First-principles data

fluorite-type SnO$_{2}$ (Fm-3m, No. 225) was studied in GGA-PBEsol, where its compression modulus equals 209 GPa. Experimentally, SnO2 (cassiterite, P42/mnm) has a bulk modulus of 218 GPa (isothermal). cubic TlCaF$_{3}$ (Pm-3m, No. 221) was studied in GGA-PBEsol, where its isotropic Poisson ratio (VRH) equals 0.307, its longitudinal wave velocity of the polycrystalline aggregate equals 3.979 km s⁻¹, its v$_{t}$ (polycrystal) equals 2.098 km s⁻¹ and its Debye characteristic temperature from elastic data equals 269.6 K. Within GGA-PBE, monoclinic ordered W$_{0.75}$Mo$_{0.25}$Si$_{2}$ (C2/m, No. 12) (-0.75% uniaxial strain along [100]) is found to have a theoretical band gap E$_{g}$ of 0.00 eV. Within DFT-LDA, tetragonal RhPtAl$_{2}$ (P4/mmm, No. 123) is found to have a theoretical band gap E$_{g}$ of 0.00 eV. MgZn3O4 (Cm) (+3% biaxial strain in the (001) plane) was studied in GGA-PBE, where its harmonic average of the effective mass of holes over crystal directions equals 0.601 m_0, its strain energy equals 11.25 meV per atom and its average in-plane stress (tensile positive) equals 4.931 GPa. Within DFT-LDA, trigonal ordered Cd$_{0.5}$Hg$_{0.5}$S (P3m1, No. 156) (+1.6% biaxial strain in the (10-10) plane) is found to have a cell volume per atom of 25.0 Å³ per atom. Within GGA-PBEsol, RuO2 (P42/mnm) is found to have a mean density of states in a window of roughly ±0.2 eV centred on E$_{F}$ of 0.568 states/eV per atom, a Drude plasma energy ħω_p averaged over directions of 3.644 eV, a free-carrier plasma energy in the ab plane of 3.621 eV, a Drude plasma energy ħω_p along the c axis of 3.689 eV, an orientationally averaged ρλ figure of merit of 11.63 10⁻¹⁶ Ω m² and a basal-plane resistivity scaling figure of merit (ρ$_{0λ}$) of 12.08 10⁻¹⁶ Ω m². As measured, it has a plasma energy of 5.22 eV (Drude term of Drude-Lorentz fit, bulk) and a plasma energy of 3.16 eV (in the basal plane, reflectivity). Within GGA-PBEsol, HfZrCN (R3m) is found to have a mean density of states in a window of roughly ±0.2 eV centred on E$_{F}$ of 0.239 states/eV per atom and an average v$_{F}$ of 8.575 10⁵ m/s. zinc-blende CuCl (F-43m) was studied in GGA-PBE, where its cell parameter a equals 5.426 Å, its theoretical density equals 4.116 g/cc, its average distance from each atom to its closest neighbor equals 2.350 Å, its shortest Cu–X distance (X in the first shell) equals 2.350 Å and its longest Cu bond length in the first coordination shell equals 2.350 Å. Experiment gives CuCl (F-43m) a = 5.418 Å (nantokite, zincblende) and a density of 4.14 g/cm³ (nantokite, measured specific gravity). Within HSE06@PBE, tetragonal ordered Hf$_{0.75}$Zr$_{0.25}$O$_{2}$ (P-42m, No. 111) (+1% biaxial strain in the (001) plane) is found to have a theoretical band gap E$_{g}$ of 6.22 eV. Within DFT-LDA, SiBr4 (P21/c) (-0.75% uniaxial strain along [001]) is found to have a conduction-band effective mass of 0.65 m_0. Within r2SCAN meta-GGA, cubic Ca$_{2}$AuAs (Fm-3m, No. 225) (+3% biaxial strain in the (110) plane) (remark: without LO-TO splitting) is found to have a top zone-centre optical mode of 194 1/cm. Within GGA-PBE, TlIn2 (P6/mmm) (remark: doubtful: differences from other cells or methods may come from unequal k-meshes, smearings or other settings; without LO-TO splitting) is found to have a top zone-centre optical mode of 100 1/cm. Within DFT-LDA, hexagonal WP (P-6m2, No. 187) (at 2.5 GPa) is found to have a cell volume per atom of 14.0 Å³ per atom. In experiments on WP (Pnma) at ambient pressure, the volume is 14.39 Å³/atom (diffraction). wurtzite MgTe (P63mc) was studied in GGA-PBEsol, where its theoretical density equals 3.775 g/cc, its average distance from each atom to its closest neighbor equals 2.788 Å, its cell parameter a equals 4.562 Å, its unit-cell parameter c equals 7.414 Å and its mean distance between the magnesium site and the 4 closest atoms equals 2.789 Å. As measured, MgTe (P63mc) has a density of 3.85 g/cm³ (wurtzite) and a = 4.53, c = 7.35 Å (wurtzite). tetragonal SiGe$_{2}$C (P-4m2, No. 115) (+1.5% uniaxial strain along [100], other dimensions held) was studied in optB88-vdW, where its mean density of states in a window of roughly ±0.2 eV centred on E$_{F}$ equals 0.064 states/eV per atom, its strain energy equals 2.258 meV per atom and its axial stress under uniaxial loading (tensile positive) equals 2.755 GPa.